Computed values

At the r²SCAN+U level, tetragonal La2Ti2O3Te2 [I4/mmm] shows a density of 6.17 g/cm³.

At the DFT (r2SCAN) level, MgTa2Mn [P4/nmm] shows a formation energy of -0.02 eV per atom.

According to DFT (r2SCAN), cubic Pd13Te3 [Fd-3m] has a volume of 16.3 Å³ per atom. Measurements on it find a volume of 15.88 Å³/atom (diffraction).

At the r²SCAN+rVV10 level, monoclinic SbAs3Te6 [P21/m] shows a density of 5.90 g/cm³, an energy above competing phases of 31 meV/atom and a cohesive energy of 2.71 eV/atom.

According to DFT (r2SCAN), tetragonal Cs4Au4InBi (100) [I-4] has an ionization potential of 1.72 eV.

According to r²SCAN+rVV10, triclinic RuNbO5 [P-1] has a density of 5.83 g/cm³, an energy above competing phases of 32 meV/atom and a cohesive energy of 5.93 eV/atom.

At the PBEsol+DMFT at 600 K level, orthorhombic LaTiO3 (double counting: following, bands: pbesol, kelvin: 600) shows a share of one kind of magnetic ion in the states at the poorer edge of the gap by DMFT of 0.00 %.

According to DFT (r2SCAN), trigonal SrAg5Bi3 [P-3] has a volume of 26.6 Å³ per atom.

At the hybrid DFT (HSE06) level, rhombohedral BaCd2(AsO4)2 [R-3] shows a computed band gap of 3.80 eV.

At the r²SCAN+rVV10 level, cubic AgGa4SnSb3 [P-43m] shows a volume of 26.7 Å³ per atom.

According to DFT (r2SCAN), monoclinic VAsO5 [C2] has a volume of 14.8 Å³ per atom. When VAsO5 (P21/c) is measured, the volume is 11.92 Å³/atom (298 K, diffraction).

According to the learned potential PET-MAD, at its own relaxed structure and not DFT's, trigonal CaTi5Ag [P-3m1] has a volume in a learned potential, at its own relaxed structure of 20.96 Å³ per atom, a formation energy in a learned potential, at its own relaxed structures of -0.020 eV per atom and an energy above rivals in a learned potential, at its own relaxed structures of 68 meV per atom.